LDA gives orthorhombic ReMo$_2$ [No. 69] a mean density of states in a window of roughly ±0.2 eV centred on E$_F$ of 0.888 states/eV per atom and a mean Fermi velocity ⟨v$_F$⟩ of 6.536 10⁵ m/s.

BLYP gives the (11-20) surface of MgZn4SSe4 [R3m] (4.0 Å film) (remark: doubtful: it includes the strain energy of another functional's geometry) a γ$_{surf}$ of 0.25 J m-2.

PBE predicts that rhombohedral Ge$_5$SiN$_8$ [No. 166] has a unit-cell edge length a of 5.827 Å and a cell length c of 14.25 Å.

PBEsol gives a neutral I vacancy in CsGeBr2I [Pm] (30-atom cell, from the pure elements) a defect formation enthalpy ΔH$_f$ of 2.36 eV.

LDA predicts that trigonal Ti$_5$ZrN$_6$ [No. 164] has a mean density of states in a window of roughly ±0.4 eV centred on E$_F$ of 0.389 states/eV per atom.

r2SCAN predicts that tetragonal Ni$_3$CoFe$_8$Mn$_4$ [No. 107] has an average volume per atom of 12.0 Å³ per atom.

r2SCAN gives the neutral $\mathrm{Vac_{Zr}}$ defect (next to 4 C and 2 N) in cubic Zr$_4$C$_3$N [No. 221] (32-atom supercell) a mean density of states in a window of roughly ±0.4 eV centred on E$_F$ of 0.183 states/eV per atom.

MACE-MPA-0 (machine-learned potential) predicts that Ca2SeSO6 [#31] has a Voigt–Reuss–Hill shear modulus of 27.26 GPa, a Hill-averaged Young's modulus of 71.48 GPa, a highest Γ-point phonon frequency of the simulation cell of 875.6 cm^-1, an energy of mixing ΔE$_{mix}$ (reference states: CaSeO$_3$ and CaSO$_3$, both in space group Pnma) of 8.469 meV/atom, a Hill-averaged Poisson ratio of 0.311 and a longitudinal wave velocity of the polycrystalline aggregate of 5.528 km/s.

PBEsol predicts that the $\mathrm{C_{N}}$ defect (next to 1 Nb and 5 Zr) in orthorhombic NbZr$_3$N$_4$ [No. 65] (1 out of 16) has a mean density of states in a window of roughly ±0.4 eV centred on E$_F$ of 0.349 states/eV per atom.

PBEsol predicts that the (11-20) surface of InAlN2 [P3m1] (6.6 Å film) has a mean NN distance of 1.907 Å, a separation of the film's two opposite outermost atomic planes of 5.318 Å and a separation of the closest pair of atoms of 1.814 Å.

PBE+D3(BJ) predicts that a two-dimensional crystal of monoclinic Mo$_3$WSSe$_7$ [No. 8] (2L) (remark: doubtful) has a CBM depth below vacuum of 4.00 eV.

PET-MAD-S 1.6 (machine-learned potential) gives the $\mathrm{Cd_{Mg}}$ defect in B2 AgMg [No. 221] (1 out of 16) a ΔE$_{sub}$ of 0.27 eV.

revPBE gives the (100) surface of ZrO2 [Pca21] (5.3 Å film) a CBM depth below vacuum of 3.12 eV. Experimentally, ZrO2 (phase not stated) has an electron affinity of 2.5 eV.

PBEsol gives the $\mathrm{P_{Se}}$ defect (8-fold site) in orthorhombic Cu$_3$Se$_2$ [No. 35] (1 out of 12) a unit-cell edge length a of 5.320 Å, a b of 5.350 Å, a cell length c of 5.711 Å, a mean distance between the dopant and its 8 nearest neighbours of 2.403 Å and a per-atom volume change ΔV/V$_0$ of -0.234 %.

PBEsol+U predicts that HfZrV2S8 [P1] has a net spin moment of 0.18 μB per atom.

revPBE+D3 gives Al$_2$MgO$_4$ spinel (remark: doubtful: it includes the strain energy of another functional's geometry) an enthalpy of formation of -3.02 eV per atom. Experiment gives it a formation enthalpy of -2299 kJ/mol (298 K, NIST-JANAF thermochemical tables).

MACE-MPA-0 (machine-learned potential) predicts that the neutral $\mathrm{Al_{In}}$ defect in orthorhombic Al$_2$InP$_3$ [No. 44] (30-atom supercell, referenced to the pure elements) has a defect formation enthalpy ΔH$_f$ of -0.74 eV.

PBE predicts that the (11-20) surface of ZrWN2 [P-6m2] (3.6 Å film) has a workfunction of 2.68 eV.

PBEsol predicts that γ-CuTi has a mean density of states in a window of roughly ±0.4 eV centred on E$_F$ of 0.618 states/eV per atom.

PBEsol gives the (11-20) surface of SrCaCu2Sb2 [P-3m1] (9.0 Å film) (remark: doubtful: it includes the strain energy of another functional's geometry) a γ$_{surf}$ of 0.87 J m-2.

rev-vdW-DF2 gives a two-dimensional crystal of orthorhombic WSeTe [No. 44] (2L) a CBM depth below vacuum of 3.89 eV.

BLYP+D3 predicts that the $\mathrm{As_{Te}}$ defect (site 2 of 3) in rhombohedral Bi$_2$Sb$_2$Se$_3$Te$_3$ [No. 160] (1 out of 12) (remark: doubtful: it includes the strain energy of another functional's geometry) has a ΔE$_{sub}$ of 0.84 eV.

LDA predicts that the (11$\bar{2}$0) face of CuPt-ordered In$_2$AsSb (slab thickness = 6.6 Å) has a CBM depth below vacuum of 4.81 eV.

PBEsol gives the neutral $\mathrm{Vac_{As}}$ defect (site 1 of 3) in monoclinic GaIn$_5$As$_3$Sb$_3$ [No. 6] (24-atom supercell, referenced to the pure elements) a defect formation enthalpy ΔH$_f$ of 1.95 eV.

PBEsol+D3(BJ) gives the neutral $\mathrm{Vac_{Mg}}$ defect in MgO (54-atom supercell) a total spin moment m$_s$ of the cell of 1.957 μB and a maximum site-projected spin moment of 0.190 μB.

HSE06@PBE gives orthorhombic Zr$_3$HfO$_8$ [No. 71] a calculated maximum bandgap in the neighbourhood of the Fermi energy of 5.576 eV and a calculated gap between the highest occupied and lowest unoccupied levels of 5.576 eV.

CHGNet 0.3.0 (machine-learned potential) gives the (010) face of double perovskite WZnSr$_2$O$_6$ [No. 14] (slab thickness = 5.6 Å) a γ$_{surf}$ of 0.75 J m-2.

PBEsol predicts that the (010) face of sinoite (Si$_2$N$_2$O) (slab thickness = 8.3 Å) has a calculated band gap of 3.01 eV.

LDA predicts that the (110) face of β-brass (ZnCu) [No. 221] (slab thickness = 8.4 Å) (remark: doubtful) has a mean density of states in a window of roughly ±0.2 eV centred on E$_F$ of 0.347 states/eV per atom.

PBE gives the neutral $\mathrm{Vac_{Al}}$ defect (6-fold site) in orthorhombic Al$_2$SiO$_5$ [No. 58] (32-atom supercell) a mean outward relaxation of the nearest neighbours around the defect of 0.250 Å and a max. displacement of host atoms of 0.389 Å.

PBE+D3(BJ) gives a two-dimensional crystal of tetragonal FeTe [No. 129] (1-layer slab) a mean NN distance of 2.549 Å, a z$_{max}$ − z$_{min}$ of the atomic positions of 3.694 Å and a unit-cell edge length a of 3.575 Å.

r2SCAN gives the neutral $\mathrm{Vac_{W}}$ defect (site 2 of 2) in rhombohedral W$_4$Ta$_3$ [No. 146] (35-atom supercell, W-rich conditions) a defect formation enthalpy ΔH$_f$ of 4.17 eV.